When ferroelectric tin thiohypodiphosphate is calculated with r2SCAN, the energy of formation is -0.42 eV per atom.
When TlAsSe2 in #14 is calculated with HSE06 (remark: it relaxed far from the starting structure), the calculated least direct gap is 1.82 eV.
We ran B3LYP on half-Heusler HfCoSb in F-43m and found that its elastic constant C33 is 272 GPa, its elastic constant C44 is 73.8 GPa and its elastic constant C66 is 73.8 GPa.
When hexagonal CrH in P63/mmc is calculated with vdW-DF-cx, the elastic constant C33 is 494 GPa, the elastic constant C44 is 201 GPa and the elastic constant C66 is 140 GPa.
When LiGdF4 (lithium gadolinium fluoride) in #88 is calculated with r2SCAN+rVV10, the cohesive energy is 5.61 eV per atom.
We ran r2SCAN0 on millerite (NiS) in R3m and found that its volume is 15.1 Å³ per atom. As measured, it has a volume of 14.02 Å³/atom (diffraction).
We ran PBEsol on rutile-type nickel fluoride and found that its spin moment of Ni is 1.57 μB. Experiment gives it an ordered moment of 2 μB (tetragonal, for Ni, 23 K).
We ran vdW-DF2 on Sn4Ni3 in #12 and found that its energy of formation is -0.03 eV per atom. When it is measured, the formation enthalpy is -168 kJ/mol, or -0.249 eV/atom (298 K).
We ran vdW-DF2 on Zn4Si2O7(OH)2·H2O in Imm2 and found that its lattice constant a is 8.600 Å, its lattice constant b is 10.952 Å and its lattice constant c is 5.247 Å. Measurements on Zn4Si2O7(OH)2·H2O (Imm2) find a = 8.388, b = 10.718, c = 5.131 Å (diffraction, on the paper's own axes).
We ran LDA on FeAl in Pm-3m and found that its isotropic shear modulus is 118 GPa, its isotropic Young's modulus is 298 GPa, its isotropic Poisson's ratio is 0.258, its elastic constant C11 is 306 GPa, its elastic constant C12 is 155 GPa and its elastic constant C13 is 155 GPa. Experimentally, it has a Young's modulus of 261 GPa (B2).
We ran HSE06+D3 on γ-CuI in F-43m (remark: without LO-TO splitting) and found that its top optical phonon is 146 cm⁻¹. As measured, it has a highest zone-centre phonon of 126 cm⁻¹ (300 K, inelastic neutron scattering).
We ran r2SCAN+U, with HSE06's ε∞ on CoBaF4 in #36 and found that its static permittivity is 11.2.